DFT results

| compound | space group | system | theory | remark | result | observed |
|---|---|---|---|---|---|---|
| GeTe | R-3m | - | rVV10 | - | volume per atom 30 Å^3/atom | GeTe (Fm-3m): volume = 27.27 Å³/atom (diffraction) |
| In4GaBP6 | C222 | - | PET-OMat-S (machine-learned potential) | - | θ_D from the mean sound velocity 351.5 K | - |
| CuTlO2 | R-3m | - | LDA | - | lowest zone-center optical phonon frequency (negative if imaginary) 107.0 cm⁻¹ | - |
| LiScAlBiO6 | R3 | +3% uniaxial strain along [1-100] | r²SCAN | - | unit-cell parameter c 13.77 angstrom; theoretical density 5.741 g/cc; average nearest-neighbor distance 1.970 angstrom; min. Al–1NN distance 1.890 angstrom; maximum first-shell bond length around aluminum 1.988 angstrom; avg. transverse strain ε_T -0.828 % | - |
| Sr4N2HBr | R-3m | - | PET-OMAD-S+D3(BJ) (machine-learned potential) | - | bulk modulus B 46 GPa | - |
| ordered Cd0.75Zn0.25Se0.75Te0.25 | Pm | - | PBEsol | doubtful | low-frequency dielectric constant 11 | - |
| hexagonal diamond Sn | P63/mmc | -0.5% biaxial strain in the (0001) plane | r²SCAN | - | lowest zone-center optical phonon frequency (negative if imaginary) 29.55 cm⁻¹ | - |
| Zr2MgIn | Cmmm | - | r²SCAN | - | electrical resistivity at 300 K 21 μΩ-cm | - |